Calculated properties

elemental silicon (Si) in No. 65 / DFT (PBEsol) / average volume per atom 14.8 Å³/atom; vs experiment: Si (Fd-3m): volume = 20.02 Å³/atom (298 K, diffraction)
AlNiHf2 in No. 25 / HISS / average volume per atom 17.5 Å³/atom
ordered Hg0.25Mg0.75Te in No. 38 / DFT (PBEsol) / average volume per atom 33.7 Å³/atom
TiAgNaRb2Se4 in No. 21, external pressure of 4 GPa / rMS-RPBEl / average volume per atom 28.5 Å³/atom